DFT results

monoclinic ZrO2 (P21/c), (001) surface, 10.6 Å film by DFT (PBE) → ionisation energy 7.1 eV
orthorhombic PtNiCu2 intermetallic (Pmm2) by DFT (PBEsol) → bulk modulus K 208 GPa
K2NiF4-type PbBa2O4 by DFT (PBE) → a 4.392 Å, unit cell dimension c 13.43 Å, mass density 7.001 g cm⁻³, average nearest-neighbor distance 2.305 Å, shortest interatomic distance 2.186 Å [observed: a = 4.296, c = 13.229 Å (diffraction), density 7.34 g/cm³ (tetragonal)]
rhombohedral Hf3Se5Te (R3) by r2SCAN+rVV10 (remark: doubtful: it includes the strain energy of another functional's geometry) → formation energy from the elements -1.4 eV per atom
mercury selenide (HgSe), thin film exposing the (110) face, about 9 Å thick, with tellurium in place of the outermost selenium by WC → ionisation energy 4.8 eV
2H-NbLiS2 (P6_3/mmc), (11-20) face, 6.7 Å thick film by DFT (PBEsol) → ionisation energy 4.0 eV
orthorhombic Cd5S2Se2Te (Imm2) by DFT (PBEsol) → lowest ω_opt(Γ) (< 0 if imaginary) 33.42 cm^-1
IrCo2Pt (I-4m2), (100) surface, 3.7 Å film by DFT (PBE) (remark: doubtful: it includes the strain energy of another functional's geometry) → γ_surf 2.6 J/m2
TaNbO5 (P21/m), (010) surface, 3.8 Å film by DFT (PBEsol) → CBM depth below vacuum 4.0 eV
tetragonal TaNbRu2 intermetallic (P4/mmm) by DFT (PBE) → volume per atom 16 Å3/atom
trigonal SiC (P3m1), N_C (site 3 of 5), substituted fraction x = 1/20 by r2SCAN+D3(BJ) (remark: doubtful) → total spin moment per cell 0.125 μ_B, highest spin magnetic moment among all atomic sites 0.006 μ_B
Hf6C5 (C2/m), neutral H interstitial, 33-atom cell, C-rich by r2SCAN+SOC (remark: doubtful: it includes the strain energy of another functional's geometry) → formation energy E_f -0.7 eV
Sr4Se3S (Pm-3m) by r2SCAN+D3(BJ) → volume per atom 30 Å3/atom
rhombohedral lithium cadmium tin germanide (Li2CdSnGe2) (R3m), V_Li[0] (10-fold site), 24-atom cell, μi = μi(pure element) by DFT (PBE) (remark: doubtful: it includes the strain energy of another functional's geometry) → formation energy E_f 0.9 eV
tetragonal CdCu2GeSe4, Cu_Ge[0], 32-atom cell, μi = μi(pure element) by r2SCAN meta-GGA → formation energy E_f 1.0 eV
SnSiS2Se2 (Pm), sheet, 1 layer by optB88-vdW (remark: doubtful) → ionisation energy 5.9 eV
epsilon-HfH2, (100) face, 3.5 Å thick film by LDA (VWN) → average DOS within approximately ±0.2 eV of the Fermi level 0.520 states/eV per atom
A15 AuNb3, Pt_Au, substituted fraction x = 1/8 by DFT (PBEsol) → a 5.165 Å, average nearest-neighbor distance at the 12-coordinate dopant site 2.868 Å, ΔV_atom/V_atom -0.289 %
monoclinic indium gallium antimonide (In5GaSb6) (Cm) by DFT (PBEsol) → volume per atom 34 Å3/atom
beta-tin Si, (110) face, 6.8 Å thick film by SCC-DFTB (tight binding) → γ_surf 1.1 J/m2 [observed: Si (Fd-3m): surface energy 1.81 J/m² (single crystal, (110) face, double cantilever beam)]
triclinic hafnium zirconium titanium oxide (HfZr2TiO8) (P-1) by DFT (PBEsol) → formation energy from the elements -3.4 eV per atom
orthorhombic hafnium zirconium oxide (HfZr3O8) (Immm), (010) face, 10.4 Å thick film by DFT (PBE) → theoretical Eg 2.6 eV
orthorhombic MgSiN2 (Pna2_1), Au_Mg, substituted fraction x = 1/8 by vdW-DF-C09 (remark: doubtful) → total spin moment per cell 0.156 μ_B, highest spin magnetic moment among all atomic sites 0.047 μ_B
fluorite CdF2 (Fm-3m), (111) face, 12.7 Å thick film by DFT (PBE) → γ_surf 0.3 J/m2
AlN (Fm-3m), (110) surface, 22.9 Å film by r2SCAN meta-GGA (remark: doubtful: it includes the strain energy of another functional's geometry) → γ_surf 3.5 J/m2
monoclinic Zr2SiGe (P2_1/m), Nb_Zr (next to 3 Ge and 4 Si), 25% Nb substitution by DFT (PBE) → average DOS within approximately ±0.4 eV of the Fermi level 0.399 states/eV per atom
cubic molybdenum nickel silicide (MoNiSi) (F-43m), (110) face, 7.9 Å thick film by r2SCAN meta-GGA → average DOS within approximately ±0.2 eV of the Fermi level 0.815 states/eV per atom, spin polarization around the Fermi energy 61.43 %, highest spin magnetic moment among all atomic sites 1.101 μ_B
trigonal cadmium mercury telluride (CdHg2Te3) (P3m1), Br_Te (next to 4 Hg), substituted fraction x = 1/12 by MACE-MPA-0 (machine-learned potential) → substitutional energy -0.3 eV
tetragonal sodium lithium gallium sulfide (Na3LiGa4S8) (P-4) by DFT (PBEsol) → orientationally averaged effective hole mass (harmonic average) 0.629 m₀
orthorhombic tantalum tungsten silicide (TaWSi4) (Cmmm), (010) face, 15.9 Å thick film by DFT (PBEsol) → γ_surf 2.5 J/m2
hexagonal titanium vanadium germanide (Ti3V2Ge3) (P6_3/mcm) by DFT (PBE) → average DOS within approximately ±0.4 eV of the Fermi level 0.765 states/eV per atom
monoclinic TaHfS2Te2 (P2/m), two-dimensional structure, thickness 1 layer by DFT (PBE) → average DOS within approximately ±0.2 eV of the Fermi level 0.520 states/eV per atom